Q: What does DFT (r2SCAN) give for a (110)-oriented film of BiAu₂Sr₂ (thickness: approx. 14 Å, indexing: ordered cell)?
A: The electronic density of states near the Fermi level (within about 0.2 eV) is 0.280 states/eV per atom.

Task: estimate the DFT-PBEsol result for SnGd₂S₅ (Pbam).
Answer: lattice constant a 7.644 Å, unit-cell parameter b 11.25 Å and cell length c 3.804 Å
Experiment gives it a = 7.733, b = 11.29, c = 3.822 Å (single crystal, 293 K, single-crystal X-ray diffraction, on the paper's own axes).

Task: estimate the hybrid DFT (HSE06) result for KCsGeF₆ (C2).
Answer: V/N 21.5 Å^3/atom

Task: estimate the SevenNet-0 (machine-learned potential) result for BiSbSSeTe (C2/m) (remark: doubtful: it includes the strain energy of another functional's geometry).
Answer: formation enthalpy -0.29 eV per atom

Q: What does rev-vdW-DF2 give for Pd₂Nb₅ (I4/mmm)?
A: The electronic density of states near the Fermi level (within about 0.2 eV) is 0.908 states/eV per atom.

Task: estimate the v2-sregTM result for GaBa (I4/mmm).
Answer: electronic density of states near the Fermi level (within about 0.2 eV) 0.842 states/eV per atom

Task: estimate the hybrid DFT (HSE06) result for the (10-10) surface of Mg6AuBi2 (P-62m) (13.2 Å film) (remark: doubtful).
Answer: WF 3.70 eV

Task: estimate the DFT-PBEsol result for ZnCu₂GeSe₃Te (Amm2).
Answer: calculated band gap 0.00 eV